GGA-PBEsol gives NiPdSi2 (Pmc21) a volume of 13.2 Å³/atom. r²SCAN gives the (100) BaAuSn3 surface (I4mm, tetragonal) a work function of 3.66 eV. the study of doping limits (r²SCAN, against HSE06's band edges) predicts that Mg2Zr5O12 (P-1) has a n-type doping limit below the conduction-band bottom of 0.72 eV and a p-type doping limit above the valence-band top of 2.38 eV. r²SCAN+rVV10 predicts that Ba2SiTe4 (P2_1/m, monoclinic) has a density of 5.20 g/cm³, an energy above competing phases of 3 meV/atom and a cohesive energy of 4.04 eV/atom. Experimentally, Ba2SiTe4 (P21/m) has a density of 5.22 g/cm³ (monoclinic). r²SCAN predicts that MgPdTe (Pnma, orthorhombic) has a density of 6.67 g/cm³, an energy above competing phases of 107 meV/atom and a cohesive energy of 3.37 eV/atom. r²SCAN+rVV10 gives CeThSi (I4/mmm) a formation energy of -0.57 eV/atom. r²SCAN gives the (201) surface of Ti6InBi (Pm-3) a surface energy of 1.58 J/m2. TASK gives Ge2SiO6 (Ibam, orthorhombic) a calculated excess of the least direct gap over the band gap in TASK of 0.05 eV. r²SCAN predicts that NaRu2Ga2C (P4/mmm, tetragonal) has an elongation of the equilibrium shape of 1, a flatness of the equilibrium shape of 1.61, a share of the equilibrium shape on its main form of face of 30 %, a mean surface energy of the equilibrium shape of 1.25 J/m², a formation energy of a 5 nm particle of 0.069 eV per atom and a sphericity of the equilibrium shape of 0.91. r²SCAN+rVV10 predicts that YScSe2 (R-3m) has a magnetic moment of 0.00 μB/atom. HSE06+D3 gives PbI2 (P-3m1, trigonal) a formation energy of -0.67 eV/atom. In the lab, it shows a formation enthalpy of -175.5 kJ/mol (standard enthalpy quoted from a thermochemical table). r²SCAN predicts that the (011) BaCaGa4O8 surface (Imm2, orthorhombic) has a surface energy of 1.23 J/m2. r²SCAN predicts that Rb2LiGaF6 (Fm-3m, cubic) has a shear modulus of 21 GPa and a Young's modulus of 56 GPa. HSE predicts that Cd4Te3Se (Pmm2, orthorhombic) has a calculated least direct gap of 1.35 eV and a calculated band gap with spin-orbit coupling of 1.11 eV. r²SCANh gives Lu8Bi7O28(AsO4) (C2, monoclinic) a formation energy of -2.20 eV/atom. r²SCAN predicts that the (001) In2SbAs surface (P-4m2, tetragonal) has a surface energy of 0.59 J/m2. r²SCAN predicts that Rb3Ta(O2)4 (I-42m, tetragonal) has a volume of 16.7 Å³/atom. As measured, Rb3Ta(O2)4 (I-42m) has a volume of 16.76 Å³/atom (diffraction). r²SCAN predicts that Zr4In2N (I4_1/amd, tetragonal) has a formation energy of -0.83 eV/atom. HSE predicts that Ga4ZrO8 (C2/m, monoclinic) has a calculated band gap of 4.69 eV. HSEsol predicts that PbGa2Te2Se2 (Cccm, orthorhombic) has a magnetic moment of 0.00 μB/atom. r²SCAN gives the (111) cubic TiAl3 surface a work function of 4.42 eV. r²SCAN gives Al15Sn8TcO32 (P1, triclinic) a density of 4.10 g/cm³ and a cohesive energy of 5.72 eV/atom. r²SCAN predicts that a neutral lithium vacancy defect in Li8CrO6 (P6_3cm, hexagonal) has a change of the net moment by a vacancy of 0.06 μB. r²SCAN, of the electrons alone, at long wavelengths predicts that TaNbO2N2 (C2/m, monoclinic) has a birefringence of 0.264 and a refractive index of 2.696.